zirconium monosilicide in No. 65, initial symmetry Pmm2 by revPBE → cell volume per atom 18.6 Å^3/atom [expt.: ZrSi (Cmcm): volume 17.49 Å³/atom (diffraction)]
Sb2GaP3 in No. 156 by SCAN (remark: doubtful: it includes the strain energy of another functional's geometry) → formation enthalpy 0.12 eV/atom
Ga3PAs2 in No. 8, Cm configuration, 50% heteroatomic pairs by PBE+D3(BJ) (remark: doubtful: it includes the strain energy of another functional's geometry) → energy per atom referenced to the Cm-ordered phase with 44% unlike pairs -1.690 meV/atom
γ-copper(I) bromide, under biaxial strain of -1% in the (111) plane by PBE → harmonic mean of the directional hole effective masses 0.421 m_0, energy difference ΔE with respect to the unstrained lattice 1.434 meV/atom [expt.: unstrained CuBr (F-43m): hole mass 1.4 m_e]
willemite-II silicon nitride in No. 220, -1% axial strain in the [111] direction by PBEsol → lattice parameter a 6.441 Å, ρ 3.487 g/cc, mean nearest-neighbor separation 1.741 Å, minimum first-shell distance around N 1.740 Å, d_max from N to its first coordination shell 1.748 Å, average lateral strain 0.183 % [expt.: unstrained Si3N4 (phase not stated): density 3.187 g/cm³]
ordered GeS0.375Se0.625 in No. 10 by PBE → computed electronic band gap 0.00 eV
Ti4InAlC2 in No. 187, under biaxial strain of +1.5% in the (0001) plane by PBEsol → out-of-plane strain ε⊥ for the (0001) orientation -0.670 %
GeSi3C3Sn in No. 156 by PBEsol → DOS within ~0.2 eV of EF 0.230 states/eV per atom
Na2KS3 in No. 38, +0.75% axial strain in the [100] direction by vdW-DF-cx → harmonic mean of the directional hole effective masses 1.406 m_0
Cs2Ni3P2Cl2 in No. 42, 2 GPa by PBEsol → computed electronic band gap 1.27 eV
In5AlP6 in No. 8 by AM05 → harmonic mean of the directional hole effective masses 0.169 m_0
Fe2Co2PtNi3 in No. 25, -0.8% axial strain in the [100] direction by PBE → d_max from Pt to its first coordination shell 2.620 Å, average lateral strain 0.303 %
MgZnGe2O6 in No. 146 by SevenNet-l3i5 (machine-learned potential) → bulk modulus K 161 GPa
KAuC2N2 in R-3 by r2SCAN → lattice parameter a 7.209 Å, c-axis lattice parameter 26.64 Å, ρ 3.590 g/cc, mean nearest-neighbor separation 1.578 Å [expt.: a = 7.28, c = 26.36 Å (diffraction), density 3.452 g/cm³]
InGaS3 in No. 12 by PET-OMat-S (machine-learned potential) → cell volume per atom 22.6 Å^3/atom
Na6PBi in No. 187, under biaxial strain of +0.75% in the (0001) plane by PBEsol → cell volume per atom 27.1 Å^3/atom
ScInSi2O7 in No. 5, +1% axial strain in the [010] direction by PBE → energy difference ΔE with respect to the unstrained lattice 0.521 meV/atom, stress along the uniaxial loading direction (positive for tension) 1.391 GPa
CuAlCr4S8 in No. 216, -1% axial strain in the [111] direction by PBE → maximum local spin moment 2.895 μB, energy difference ΔE with respect to the unstrained lattice 0.725 meV/atom, stress along the uniaxial loading direction (positive for tension) -1.234 GPa [expt.: unstrained CuAlCr4S8 (F-43m): ordered moment 2.2 μB (for Cr, 2 K, powder neutron diffraction)]
zirconium silicate in No. 14 by r2SCAN → cell volume per atom 10.0 Å^3/atom [expt.: ZrSiO4 (I41/amd): volume 10.86 Å³/atom (diffraction)]
brannerite-type MnV2O6 in C2/m by PBEsol → average distance from the Mn site to its 2 nearest neighbors 1.978 Å
NbTaB2 in P4/mmm, on the lattice of NbTaC2 by PBE → mean nearest-neighbor separation 2.232 Å, average distance from the B site to its 6 nearest neighbors 2.238 Å
ordered Zr0.5Ti0.5Si in No. 47 by MACE-MPA-0 (machine-learned potential) → cell volume per atom 16.5 Å^3/atom
CuSn4 in No. 68, -2% axial strain in the [010] direction by PBE+SOC → DOS within ~0.2 eV of EF 0.452 states/eV per atom
rhombohedral barium titanate, (0001)-plane biaxial strain: +3%, cell clamped out of plane by PBE → computed electronic band gap 2.77 eV [expt.: unstrained BaTiO3 (P4mm): band gap 3.2 eV]